Calculated properties

tetragonal NiAg2SiTe4 (space group I-42m) | BLYP (remark: doubtful: it includes the strain energy of another functional's geometry) | formation energy from the elements: 0.0 eV per atom
tetragonal SnMnTl2Te4 (space group I-42m) | PBEsol | ΘD (elastic): 145.7 K
monoclinic Sn2Mg5 (space group C2/m) | PBEsol | volumetric mass density: 3.790 g/cm3 | average nearest-neighbour interatomic distance: 3.093 Å | a-axis length: 10.07 Å | b lattice parameter: 4.377 Å | lattice constant c: 7.170 Å | lattice angle β of the conventional cell: 95.67 deg
ZnSiO3 (space group Pnma) | PBEsol (remark: without LO-TO splitting) | highest-frequency Γ mode without LO–TO splitting: 816 cm-1
TaRuAgAl (space group F-43m) | SCAN (remark: doubtful: it includes the strain energy of another functional's geometry) | formation energy from the elements: -0.2 eV per atom
Y2ZnSnO6 (space group C2/m), at 5 GPa | DD-RSH-CAM | theoretical min. direct gap: 5.900 eV | optical transition energy (median): 11.89 eV
cubic CH4 (methane) (space group I-43m), under 0.5 GPa pressure | vdW-DF (remark: doubtful) | hole effective mass (harmonic mean over directions): 2.165 m_0
Ga3Al3P4Sb2 (space group P3m1) | PBEsol | formation energy from the elements: -0.3 eV per atom
tetragonal PtRh2Lu3 (space group P4/mmm) | LDA (remark: doubtful) | N(E) within ~0.2 eV of EF: 0.413 states/eV per atom
tetragonal Zn3Pt4Mg (space group I4/mmm), under biaxial strain of +2.4% in the (100) plane | r²SCAN | lattice constant c: 14.34 Å | volumetric mass density: 14.07 g/cm3 | average nearest-neighbour interatomic distance: 2.654 Å | shortest Zn nearest-neighbour distance: 2.637 Å | first-shell Zn bond distance (max.): 2.872 Å | out-of-plane strain normal to (100): -2.683 %
scheelite lutetium vanadate, +2.4% axial strain in the [100] direction | HSE06 | theoretical VBM–CBM gap: 4.0 eV; vs measured: unstrained LuVO4 (I41/amd): band gap 3.87 eV (luminescence excitation spectra)
γ-manganese monosulfide (space group P63mc), under 1.5 GPa pressure | HSE12s (remark: not the ground state) | total magnetic moment per atom: 2.5 μB/atom
trigonal CrCdTlBr6 (space group P312) | vdW-DF2 | hole effective mass (harmonic mean over directions): 1.209 m_0 | highest spin moment of any atom: 2.846 μ_B
cubic CuLaO3 | r²SCAN | N(E) within ~0.2 eV of EF: 0.220 states/eV per atom | arithmetic mean of the Voigt and Reuss shear moduli: 96.99 GPa | E_Hill: 249.2 GPa | stiffness matrix element C11: 339.0 GPa | stiffness matrix element C12: 119.4 GPa | stiffness matrix element C44: 89.28 GPa
trigonal In2NbZr3C2 (space group P3m1) | PBEsol | K0: 134 GPa
MnAu5Al (space group P4/mmm) | SevenNet-l3i5 (machine-learned potential) | K0: 129 GPa